Calculated properties

When W5Mo4 in I4/mmm, no. 139 ((100) plane strained biaxially by -1%) is calculated with HSE06, the calculated band gap is 0.0 eV.
When NbTiSi2 in Amm2, no. 38 is calculated with PBEsol (remark: without LO-TO splitting), the highest zone-center phonon is 461 cm-1.
We ran PBEsol on BaPbTi2O6 in P4mm and found that its formation energy is -2.8 eV/atom.
In experiments on MnZrF6 (Fm-3m), the density is 3.177 g/cm³ (cubic, ordered ReO3 type, X-ray density) and a = 8.177 Å (300 K, powder X-ray diffraction). We ran HSE06 on cubic MnZrF6 and found that its density is 3.072 g/cm³, its mean distance to the nearest neighbour is 2.022 Å, its lattice constant a is 8.254 Å and its mean distance from the Zr site to its 6 nearest neighbours is 2.009 Å.